Calculations on Sc8O11 (space group P-1, #2) with r2SCAN meta-GGA yield a high-frequency relative permittivity of 5.88, a frequency of the lowest-lying optical mode of 158 cm⁻¹, an ω_max(Γ) with LO–TO splitting of 692 cm⁻¹, a max. principal BEC of Sc of 5.25 e and a refractive index for light polarised along the slowest principal axis of 2.57.
With GGA-PBE, we obtain for ZnAgScAsP (space group P3m1, #156) a high-frequency relative permittivity of 23.17, a lowest Γ-point optical vibrational wavenumber of 74 cm⁻¹ and an ω_max(Γ) with LO–TO splitting of 302 cm⁻¹.
Calculations on NaMgP (space group P4/nmm) with r2SCAN meta-GGA yield a high-frequency relative permittivity of 5.92, a lowest Γ-point optical vibrational wavenumber of 84 cm⁻¹, an ω_max(Γ) with LO–TO splitting of 386 cm⁻¹ and an inverse effective dielectric constant (1/ε∞ − 1/ε_0) of 0.1062.
With r2SCAN meta-GGA, we obtain for BiTlGe2Se6 (space group P1, #1) a high-frequency relative permittivity of 8.56.
With r2SCAN meta-GGA, we obtain for Cd2Bi4O7I2 (space group P21, #4) a high-frequency relative permittivity of 5.34.
With r2SCAN meta-GGA, we obtain for Be2MgP2 (space group P-3m1, #164) a high-frequency relative permittivity of 8.63.
With r2SCAN meta-GGA, we obtain for LuNa3F6 (space group Cm, #8) a high-frequency relative permittivity of 2.02.
With r2SCAN meta-GGA, we obtain for CaTlBr3 (space group Cmcm, #63) a high-frequency relative permittivity of 3.68, a frequency of the lowest-lying optical mode of 27 cm⁻¹ and a highest vibrational frequency of 241 cm⁻¹.
With r2SCAN meta-GGA, we obtain for RbICl (space group I4/mmm, #139) a high-frequency relative permittivity of 3.24.
With r2SCAN meta-GGA, we obtain for LuLiO2 (space group I41/amd, #141) a high-frequency relative permittivity of 3.65, a frequency of the lowest-lying optical mode of 121 cm⁻¹, an ω_max(Γ) with LO–TO splitting of 690 cm⁻¹ and a ν(Li) for oscillation in unison with its own images of 290 cm⁻¹.
Calculations on Mo2ScAgO8 (space group P-3m1, #164) with r2SCAN meta-GGA yield a high-frequency relative permittivity of 3.72, a lowest Γ-point optical vibrational wavenumber of -41 cm⁻¹ and an ω_max(Γ) with LO–TO splitting of 981 cm⁻¹.
With r2SCAN meta-GGA, we obtain for MgAs2O6 (space group P-31m, #162) a high-frequency relative permittivity of 3.45, a lowest Γ-point optical vibrational wavenumber of 196 cm⁻¹ and an ω_max(Γ) with LO–TO splitting of 793 cm⁻¹.
Calculations on pyrite-type ZnS2 with r2SCAN meta-GGA yield a high-frequency relative permittivity of 7.54, a lowest Γ-point optical vibrational wavenumber of 77 cm⁻¹ and an ω_max(Γ) with LO–TO splitting of 502 cm⁻¹.
Calculations on B2O3 (space group Fdd2, #43) with r2SCAN meta-GGA yield a high-frequency relative permittivity of 2.44, a lowest Γ-point optical vibrational wavenumber of 53 cm⁻¹, an ω_max(Γ) with LO–TO splitting of 1623 cm⁻¹ and a mean infrared-active phonon frequency of 313 cm⁻¹.
Calculations on CrZnO4 (space group Cmcm, #63) with r2SCAN meta-GGA yield a high-frequency relative permittivity of 4.51.
With r2SCAN meta-GGA, we obtain for BiAsO4 (space group I41/a) a high-frequency relative permittivity of 4.98, a lowest Γ-point optical vibrational wavenumber of 77 cm⁻¹ and an ω_max(Γ) with LO–TO splitting of 861 cm⁻¹.
With HSE06 hybrid DFT, we obtain for LuBi2O4Cl (space group P4/mmm) a high-frequency relative permittivity of 4.81, a lowest Γ-point optical vibrational wavenumber of 57 cm⁻¹ and an ω_max(Γ) with LO–TO splitting of 569 cm⁻¹.
With r2SCAN meta-GGA, we obtain for CaNH (space group Pnma, #62) a high-frequency relative permittivity of 4.34, a lowest Γ-point optical vibrational wavenumber of 138 cm⁻¹, an ω_max(Γ) with LO–TO splitting of 3358 cm⁻¹ and a mean infrared-active phonon frequency of 194 cm⁻¹.
Calculations on Hg3Bi2Se2Cl8 (space group C2/m, #12) with r2SCAN meta-GGA yield a high-frequency relative permittivity of 4.74, a lowest Γ-point optical vibrational wavenumber of 25 cm⁻¹, an ω_max(Γ) with LO–TO splitting of 277 cm⁻¹ and a mean infrared-active phonon frequency of 54 cm⁻¹.
With r2SCAN meta-GGA, we obtain for TlSrAs (space group Pnma, #62) a high-frequency relative permittivity of 12.97.
With r2SCAN meta-GGA, we obtain for MgNaSeCl (space group Pmc21, #26) a high-frequency relative permittivity of 3.01, a lowest Γ-point optical vibrational wavenumber of 20 cm⁻¹ and an ω_max(Γ) with LO–TO splitting of 339 cm⁻¹.
With r2SCAN meta-GGA, we obtain for ZrC2N4 (space group C2/m, #12) a high-frequency relative permittivity of 5.10.
Calculations on LiGeBO4 (space group I-4, #82) with r2SCAN meta-GGA yield a high-frequency relative permittivity of 2.88.
With r2SCAN meta-GGA, we obtain for Ca2LiAsO (space group Ima2, #46) a high-frequency relative permittivity of 6.61, a lowest Γ-point optical vibrational wavenumber of -77 cm⁻¹ and an ω_max(Γ) with LO–TO splitting of 476 cm⁻¹.
With r2SCAN meta-GGA, we obtain for Ti3Ca2O8 (space group C2/m, #12) a high-frequency relative permittivity of 4.45, a lowest Γ-point optical vibrational wavenumber of 82 cm⁻¹, an ω_max(Γ) with LO–TO splitting of 756 cm⁻¹ and a mean infrared-active phonon frequency of 159 cm⁻¹.
With r2SCAN meta-GGA, we obtain for PtSe (space group P42/mmc, #131) a high-frequency relative permittivity of 14.24, a lowest Γ-point optical vibrational wavenumber of 93 cm⁻¹ and an ω_max(Γ) with LO–TO splitting of 286 cm⁻¹.
Measurements on TeO2 (alpha, tetragonal paratellurite, P41212) find an electronic permittivity of 5.38 (single crystal, along c, 300 K, FT-IR reflectance). With r2SCAN meta-GGA, we obtain for TeO2 (space group P-421m, #113) a high-frequency relative permittivity of 4.14.
With r2SCAN meta-GGA, we obtain for Mg3BaS4 (space group Pm, #6) a high-frequency relative permittivity of 3.91, a lowest Γ-point optical vibrational wavenumber of 39 cm⁻¹, an ω_max(Γ) with LO–TO splitting of 433 cm⁻¹ and a mean infrared-active phonon frequency of 172 cm⁻¹.
Calculations on τ-ZrH2P2O8 with r2SCAN meta-GGA yield a high-frequency relative permittivity of 2.61, a frequency of the lowest-lying optical mode of 21 cm⁻¹, an ω_max(Γ) with LO–TO splitting of 3633 cm⁻¹, a refractive index for light polarised along the slowest principal axis of 1.65 and a max. principal BEC of Zr of 5.95 e.
With r2SCAN meta-GGA, we obtain for CdSr2O2Cl2 (space group C2/m, #12) a high-frequency relative permittivity of 3.27, a lowest Γ-point optical vibrational wavenumber of 65 cm⁻¹ and an ω_max(Γ) with LO–TO splitting of 640 cm⁻¹.
Calculations on ZrLi2F6 (space group P-31m, #162) with r2SCAN meta-GGA yield a high-frequency relative permittivity of 2.27, a frequency of the lowest-lying optical mode of 165 cm⁻¹, an ω_max(Γ) with LO–TO splitting of 634 cm⁻¹ and an inverse effective dielectric constant (1/ε∞ − 1/ε_0) of 0.331.
Calculations on Th2N2S (space group P-3m1, #164) with r2SCAN meta-GGA yield a high-frequency relative permittivity of 7.06, a lowest Γ-point optical vibrational wavenumber of 99 cm⁻¹, an ω_max(Γ) with LO–TO splitting of 609 cm⁻¹ and a mean infrared-active phonon frequency of 243 cm⁻¹.